DFT results

Calculations on the (10-10) face of Mg6Rh2Pd (space group P-3m1) (7.8 Å thick film) with LDA (remark: doubtful: it includes the strain energy of another functional's geometry) yield a surface energy of 1.46 J/m2.

Calculations on the point defect V_Ba (q = 0) (site 3 of 3) in KBa3Nb4O12 (space group P4/mmm) (40-atom simulation cell) with vdW-DF-cx yield a density of states within about 0.4 eV of the Fermi level of 0.186 states/eV per atom.

Calculations on GdNbO4 (space group C2/c) with HSE06 yield a calculated widest gap near the Fermi level of 5.181 eV, a calculated gap between filled and empty levels of 5.181 eV and a largest spin moment on one atom of 6.946 μB. Experiment gives it a band gap of 4.93 eV (monoclinic fergusonite, powder, UV-vis diffuse reflectance).

Calculations on Be3ZnTe4 (space group P-43m) with PET-MAD-S 1.6 (machine-learned potential) yield a shear modulus (Hill average) of 34.31 GPa, a Young's modulus (Hill average) of 84.65 GPa, an elastic constant C11 of 84.32 GPa, an elastic constant C12 of 37.33 GPa, an elastic constant C44 of 44.22 GPa and a Poisson's ratio (Hill average) of 0.234.

With r2SCAN, we obtain for Ca6AuZn5 (space group Cmmm) a formation energy of -0.32 eV/atom.

Calculations on Ni substituting for Pt in Ru2PtGa4 (space group I4/mmm) (1 in 4) with r2SCAN yield a density of states within about 0.4 eV of the Fermi level of 0.358 states/eV per atom.

Calculations on a (001) film of CoPt (slab thickness of about 7 Å) with PBEsol yield a work function of 5.57 eV.

With PBEsol, we obtain for the (001) face of PtCu5Zn6 (space group Immm) (17.2 Å thick film) a density of states within about 0.2 eV of the Fermi level of 0.338 states/eV per atom.

With optB86b-vdW, we obtain for the point defect Cd_Sn in A15 Ta3Sn (1/8 substitution) (remark: doubtful: it includes the strain energy of another functional's geometry) a substitution energy of 1.52 eV.

With r²SCAN+SOC, we obtain for the point defect Cu_Mg (11-fold site) in Mg9Si5 (space group P63/m) (1/18 substitution) a density of states within about 0.4 eV of the Fermi level of 0.186 states/eV per atom.

With r²SCAN+rVV10, we obtain for the (11-20) face of KNaCd2Sb2 (space group P-3m1) (9.6 Å thick film) (remark: doubtful: it includes the strain energy of another functional's geometry) a surface energy of 0.41 J/m2.

With PBEsol, we obtain for the (110) face of SrAg2Te2 (space group C2/c) (9.7 Å thick film) an electron affinity of 3.48 eV.

With PBEsol, we obtain for the point defect Br_S in Ag2HgSiSSe3 (space group Cm) (1/4 substitution) a substitution energy of 0.41 eV.

Calculations on FeRhAs2 (space group Pmn21) with PBEsol yield a volume of 14.1 Å³/atom.

With TM, we obtain for the point defect Bi_Cd (next to 1 S, 1 Se and 2 Te) in Cd4SSe2Te (space group Pma2) (1/16 substitution) (remark: doubtful: it includes the strain energy of another functional's geometry) a substitution energy of 1.71 eV.

With GAM, we obtain for the (11-20) face of Ca4Ag2ZnGa (space group R-3m) (12.8 Å thick film) a work function of 3.01 eV.

Calculations on Ga2Al2NP3 (space group Cm) with LDA (remark: doubtful: the gap is so narrow that the bands may be inverted) yield a hole mass (harmonic mean over directions) of 0.249 m_e.

With HSE06, we obtain for the (100) surface of matlockite-type BaFI (space group P4/nmm) (9.2 Å film) an ionization potential of 5.88 eV.

With rMS-RPBEl, we obtain for the point defect Ti_Ga (q = 0) in Ti2Ni2Ga (space group P4/mbm) (30-atom simulation cell) a density of states within about 0.4 eV of the Fermi level of 0.743 states/eV per atom.

With r2SCAN, we obtain for MgYSn2 (space group I-42m) a lattice constant a of 8.181 Å and a lattice constant c of 11.95 Å.

With PBEsol, we obtain for PbCdSnS3 (space group P3m1) a formation energy of -0.52 eV/atom.

Calculations on ordered Al0.75In1.25O3 (space group Imm2) with HSE06 yield a volume of 11.6 Å³/atom.

With r2SCAN, we obtain for RhCoP (space group P4/nmm) a volume of 11.8 Å³/atom.

With DD-r²SCANH, we obtain for the point defect Cu_Mg (next to 1 S and 3 Se) in MgCdSSe (space group Cm) (1/8 substitution) (remark: doubtful) a net spin moment of the cell of 1 μB.